Computed values

With PBE+D3(BJ), we obtain for the neutral S vacancy (site 1 of 6) in LiScS2 (P3m1) (cell size N_atoms = 36) (remark: doubtful: the moment doesn't fit the electron count, so bands are partly filled on this k-mesh) a total magnetic moment per cell of 1.378 μ_B and a highest spin moment of any atom of 0.325 μ_B.

With HSE06@PBE, we obtain for a neutral Zr-on-Ba antisite defect (site 1 of 2) in Ba3ZrSn2O9 (P4/mmm) (cell size N_atoms = 30) a calculated largest spacing between adjacent energy levels near the Fermi level of 2.273 eV and a calculated energy of the lowest unoccupied state relative to the highest occupied state of 1.122 eV.

With DFT (PBEsol), we obtain for Al2B3P5 (Cm) a volume per atom of 15 Å^3/atom.

Calculations on Ge substituting for Si (site 1 of 8) in Ti2NbVSi8 (Pmm2) (12.5% Ge) with RPBE yield a D(E) averaged from about 0.4 eV below to about 0.4 eV above EF of 0.449 states/eV per atom.

Calculations on rocksalt NaF with AM05 yield a volume per atom of 13 Å^3/atom. When it is measured, the volume is 12.44 Å³/atom (303 K, diffraction).

Calculations on the neutral N vacancy (site 7 of 8) in GeSi5N8 (Pm) (28-atom cell, μi = μi(pure element)) with SevenNet-l3i5+D3(BJ) (machine-learned potential) yield a formation energy of 2.8 eV.

Calculations on an O dopant on a C site in CrMoCN (P-6m2) (substituted fraction x = 1/8) with DFT (PBEsol) yield a lattice constant a of 2.766 Å, a c-axis lattice parameter of 10.85 Å, an average distance from the dopant site to its 6 nearest neighbors of 2.123 Å and a change in average atomic volume of -0.030 %.

With PET-OMAD-S (machine-learned potential), we obtain for a neutral Au-on-Cl antisite defect in LiAuAsCl (Pmmn) (32-atom cell, μi = μi(pure element)) a formation energy of 3.0 eV.